First-principles data

Task: estimate the HSE06 result for elpasolite InNaRb2F6.
Answer: cell volume per atom 16.7 Å³ per atom

Task: estimate the r2SCAN result for R-phase bismuth ferrite.
Answer: cell volume per atom 12.4 Å³ per atom
In the lab, it shows a volume of 12.40 Å³/atom (10 K, diffraction).

Q: What does TM give for LaAlB2O6 in R-3?
A: The cell volume per atom is 10.5 Å³ per atom.

Q: What does TM give for TiBaAs2 in P63/mmc?
A: The cell volume per atom is 24.0 Å³ per atom.

Q: What does PET-OMat-S (machine-learned potential) give for InAl4AsPSb3 in Cm?
A: The cell volume per atom is 27.7 Å³ per atom.

Task: estimate the r²SCAN+rVV10 result for InRu3V2 in P4/mmm.
Answer: cell volume per atom 14.4 Å³ per atom

Q: What does optB86b-vdW give for ordered RuGe0.5Sn0.5 in P4/mmm?
A: The cell volume per atom is 15.2 Å³ per atom.

Task: estimate the PBEsol result for GaAl2MoSc2 in C2/m.
Answer: cell volume per atom 17.5 Å³ per atom

Q: What does r2SCAN give for AlPt2Ge in Pmc21?
A: The cell volume per atom is 16.0 Å³ per atom.

Task: estimate the PET-OMat-S (machine-learned potential) result for HgZnSeTe in P3m1.
Answer: cell volume per atom 30.1 Å³ per atom

Task: estimate the PET-OMat-S (machine-learned potential) result for Mg2BaP2 in P-3m1.
Answer: cell volume per atom 25.5 Å³ per atom

Task: estimate the PBEsol result for BiZn3Sr3As2H3 in R3 (at 5 GPa).
Answer: cell volume per atom 17.6 Å³ per atom

Q: What does r²SCAN+D3(BJ)-ATM give for TiSiO4 in I-4m2?
A: The cell volume per atom is 10.0 Å³ per atom.

Q: What does PBEsol give for ScInWO6 in P-31c?
A: The cell volume per atom is 11.9 Å³ per atom.

Task: estimate the r2SCAN result for ThCa2S4 in Cmmm (-4.5% uniaxial strain parallel to [001]).
Answer: cell volume per atom 26.9 Å³ per atom

Q: What does r²SCAN+SOC give for ZnMgCd4Se5Te in Cm?
A: The cell volume per atom is 28.4 Å³ per atom.

Q: What does r²SCAN+SOC give for ZrHfCN in I41md?
A: The cell volume per atom is 12.3 Å³ per atom.

Q: What does HSE06 give for SnPbSSe in P2/m (under biaxial strain of +0.8% in the (010) plane)?
A: The cell volume per atom is 27.4 Å³ per atom.

Task: estimate the rMS-RPBEl result for RhIrCa2N2 in Pmmm.
Answer: cell volume per atom 16.9 Å³ per atom

Q: What does MACE-MPA-0 (machine-learned potential) give for InPd2Mn in Fm-3m (under biaxial strain of -0.75% in the (001) plane)?
A: The cell volume per atom is 16.5 Å³ per atom.

Task: estimate the PBEsol result for LaNiGe3 in Fmm2.
Answer: cell volume per atom 18.3 Å³ per atom

Q: What does LDA give for ordered Au5Sn0.5Ge0.5 in P-1?
A: The cell volume per atom is 17.1 Å³ per atom.

Q: What does rVV10 give for HgGaBr4 in P-1?
A: The cell volume per atom is 31.3 Å³ per atom.

Q: What does r2SCAN give for ordered In0.25Ga0.75As0.25Sb0.75 in R3m?
A: The cell volume per atom is 28.9 Å³ per atom.